Simulation summary

Compound, Symmetry, System, expt., Theory, Remark, Result
Ca2MgPdCu, #44, -, -, PET-OMat-S (machine-learned potential), -, cell volume per atom 23.0 Å³/atom
ordered WGe0.8Si1.2, #8, -, -, r2SCAN meta-GGA, -, calculated electronic band gap 0.00 eV
copper(II) bromide, #12, (001)-plane biaxial strain: +0.8%, "unstrained CuBr2 (C2/m): volume = 25.58 Å³/atom (293 K, diffraction)", GFN1-xTB (tight binding), doubtful: it relaxed to a cell whose proportions differ from the given one's by over 8%, cell volume per atom 24.3 Å³/atom
tungsten phosphide, #187, -, WP (Pnma): density = 12.365 g/cm³ (X-ray), DFT (PBEsol), -, unit-cell parameter a 3.212 angstrom; lattice parameter c 3.195 angstrom; ρ 12.49 g/cm3; mean nearest-neighbour (NN) spacing 2.448 angstrom; shortest P nearest-neighbour distance 2.448 angstrom; distance from P to its farthest first-shell neighbor 2.448 angstrom
Co2Ni3Si10, #12, (001)-plane biaxial strain: +1%, -, DFT (PBE), -, distance from Ni to its farthest first-shell neighbor 2.387 angstrom; ε_⊥ (normal to the (001) plane) -0.894 %
rutile ruthenium(IV) oxide, -, -, volume = 10.45 Å³/atom (diffraction), PET-MAD-S 1.6 (machine-learned potential), -, cell volume per atom 10.4 Å³/atom
KScNb2O6, #123, -, -, DFT (PBE), -, elastic tensor component C33 401.1 GPa; elastic tensor component C44 14.22 GPa
MgZn2O3, #36, -, -, PBE+D3(BJ), -, electron effective mass m* 0.23 m₀
TaAl2, #180, under 4 GPa, -, r2SCAN meta-GGA, -, calculated electronic band gap 0.00 eV
tin tetrabromide, #14, -, "a = 10.59, b = 7.1, c = 10.66 Å (diffraction, on the paper's own axes), density = 3.7 g/cm³ (298 K)", r²SCAN+D3(BJ), -, unit-cell parameter a 10.29 angstrom; b 6.943 angstrom; lattice parameter c 10.40 angstrom; ρ 4.006 g/cm3; mean nearest-neighbour (NN) spacing 2.455 angstrom; lattice parameter β (conventional cell) 102.0 °
ordered PbZr0.5Ti0.5O3, #87, (001)-plane biaxial strain: +1.5%, -, MACE-MPA-0 (machine-learned potential), -, cell volume per atom 13.8 Å³/atom
half-Heusler ScNiBi, F-43m, -, -, DFT (PBEsol), -, incompressibility 101 GPa
ordered Ba0.5Sr0.5HfO3, #123, under 4.5 GPa, -, DFT (PBEsol), -, cell volume per atom 13.9 Å³/atom
manganese, #229, under 6 GPa, Mn (I-43m) at ambient pressure: volume = 12.20 Å³/atom (diffraction), MACE-MPA-0 (machine-learned potential), -, cell volume per atom 10.6 Å³/atom
ordered W0.5Mo0.5N, #194, (0001)-plane biaxial strain: -1.6%, -, DFT (PBE), -, density of states within about 0.2 eV of the Fermi energy 0.354 states/eV per atom; energy relative to the unstrained structure 13.08 meV/atom; mean in-plane normal stress in the tension-positive convention -12.71 GPa
Sn2Se3S, Cm, -, -, SevenNet-l3i5+D3(BJ) (machine-learned potential), -, incompressibility 30 GPa
Sr2TiTaO6, P4/mmm, -, -, r2SCAN meta-GGA, -, cell volume per atom 12.6 Å³/atom
FeCl2, C2/m, on the lattice of MnCl2, "unstrained FeCl2 (R-3m): saturation moment per atom = 1.467 μB (single crystal, in a saturating field, 4.2 K, saturation magnetisation above the metamagnetic transition)", revPBE, -, net magnetization 0.00 Bohr magnetons per atom
Cd4HfSnO8, #10, -, -, DFT (PBE), -, shortest Cd nearest-neighbour distance 2.259 angstrom; distance from Cd to its farthest first-shell neighbor 2.675 angstrom
GaBSb2, #187, -, -, DFT-LDA, -, cell volume per atom 26.3 Å³/atom
YNbCoAu, Amm2, -1.5% uniaxial strain along [001], -, r2SCAN meta-GGA, -, cell volume per atom 18.7 Å³/atom
strontium magnesium tungstate, #87, -, -, DFT (PBE), doubtful, electron effective mass m* 1.25 m₀
ScPb2NbO6, #38, -, -, r2SCAN meta-GGA, -, enthalpy of formation -2.56 eV/atom
ordered IrAuGa1.5Al1.5, #6, uniaxial strain ε = +1.6% along [001], -, PET-MAD-S 1.6 (machine-learned potential), -, energy relative to the unstrained structure 2.141 meV/atom; σ_uniaxial (tensile > 0) 2.583 GPa
HfTi3O8, P2/m, -2.4% biaxial strain in the (001) plane, -, DFT (PBE), -, unit-cell parameter a 4.579 angstrom; b 2.975 angstrom; lattice parameter c 9.661 angstrom; ρ 5.679 g/cm3; mean nearest-neighbour (NN) spacing 1.972 angstrom; shortest Ti nearest-neighbour distance 1.957 angstrom
ordered SnS1.5Se0.5, #26, "+2.4% strain along the [010] axis, no transverse cell relaxation", -, HSE06@PBE, -, calculated electronic band gap 1.29 eV
B2CS, #160, (11-20)-plane biaxial strain: +1.2%, -, PET-MAD-S 1.6 (machine-learned potential), -, cell volume per atom 9.3 Å³/atom
Ba2PCl, R-3m, +1.6% uniaxial strain along [11-20], -, HSE06@PBE, -, calculated electronic band gap 1.82 eV
Zr2TiTaSi4, #25, -, -, r2SCAN meta-GGA, -, enthalpy of formation -0.49 eV/atom
SmNi2Si3, P6/mmm, -, -, PET-OMat-S (machine-learned potential), -, enthalpy of formation -0.61 eV/atom
CaHf2W2S6, #123, under 10 GPa, -, PW91, -, density of states within about 0.4 eV of the Fermi energy 0.369 states/eV per atom
face-centered cubic potassium, -, -, K (Im-3m): volume = 75.62 Å³/atom (diffraction), DFT (PBEsol), -, cell volume per atom 61.2 Å³/atom